Simulation summary

1. WCr4Al in F-43m: DFT-PBEsol (remark: without LO-TO splitting) highest-frequency Γ mode without LO–TO splitting 434 cm-1
2. orthorhombic ZrMnIr in Imma: DFT-PBEsol distance from Ir to its farthest first-shell neighbor 3.023 Å
3. Xe in P63/mmc: HSE06+D3 calculated bandgap energy 7.38 eV [measured: Xe (solid, Fm-3m): band gap 9.32 eV (4.2 K, exciton absorption series limit)]
4. hexagonal Fe2Au3Ge in P63/mmc, in the Fe2Cu3Ge lattice: rev-vdW-DF2 density of states N(E) averaged over approximately E_F ± 0.4 eV 0.683 states/eV per atom, spin polarization near the Fermi level -55.62 %, maximum atom-resolved spin moment 2.427 μB
5. monoclinic C2H6Mg in P21/c: r2SCAN+D3(BJ) formation energy -0.11 eV/atom
6. BaTa2As2O11 in R-3m, +1.5% shear strain between [1-100] and [11-20]: DFT-HSE06 calculated bandgap energy 4.30 eV
7. orthorhombic Ni3AgCuGa3 in Pmm2: DFT-r2SCAN formation energy -0.09 eV/atom
8. monoclinic Ti2I5Br in Cm: DFT-r2SCAN maximum atom-resolved spin moment 0.952 μB
9. triclinic ZnMgSe2 in P1: DFT-HSE06 energy relative to the Pmc21 ordering 1.856 meV per atom
10. monoclinic Sr3MoO6 in C2/m, at a pressure of 10 GPa: CAM-B3LYP calculated bandgap energy 6.90 eV
11. Ti6Ge2Ta in P-62m: r2SCAN-L calculated bandgap energy 0.00 eV
12. C2H12N12O4 in C2/c, at 3 GPa: rVV10 V/N 8.4 A^3/atom [measured: C2H12N12O4 (C2/c) at ambient pressure: volume 9.21 Å³/atom (173 K, diffraction)]